Computed values

With DFT-PBEsol, we obtain for Ti3ZrS8 in P1 a shear modulus (Hill average) of 40.11 GPa, a Young's modulus (Hill average) of 103.0 GPa, a highest zone-centre vibration of the computed cell of 411.3 cm⁻¹, an energy of mixing from TiS2 and ZrS2 in the P21/c structure of 13.04 meV/atom, a Poisson's ratio (Hill average) of 0.284 and a longitudinal speed of sound in a polycrystal of 5.906 km/s.

Calculations on LuBiV2O8 in I-4m2 with DFT-PBEsol yield a hole mass (harmonic mean over directions) of 1.219 m_e, a shear modulus (Hill average) of 45.46 GPa, a Young's modulus (Hill average) of 122.5 GPa, a highest zone-centre vibration of the computed cell of 881.7 cm⁻¹, an energy of mixing from BiVO4 and LuVO4 in the I41/amd structure of 10.49 meV/atom and a Poisson's ratio (Hill average) of 0.347.

With DFT (LDA), we obtain for SiP (silicon phosphide) in P63/mmc a calculated band gap of 0.00 eV. In the lab, SiP (Cmc21) shows a band gap of 1.71 eV.

With revPBE0+SOC, we obtain for Sc4HgAs4Se in R3m (+3% [11-20] uniaxial strain, lateral dimensions fixed) a calculated band gap of 2.74 eV.

With HSE06+D3(BJ), we obtain for RuSe2 in C2/m (remark: doubtful: the gap is so narrow that the bands may be crossed or inverted) a calculated smallest direct gap of 0.422 eV.

With DFT (LDA), we obtain for ZnLaAs in P3m1 an energy of formation of -0.88 eV per atom.

With DFT (LDA), we obtain for PtZrSe2Te2 in P3m1 (+1.5% uniaxial strain parallel to [11-20]) a density of states within about 0.2 eV of the Fermi level of 0.237 states/eV per atom.

Calculations on ZrO2 in P42/nmc with WC yield a calculated band gap of 3.99 eV. When it is measured, the band gap is 5.8 eV (tetragonal).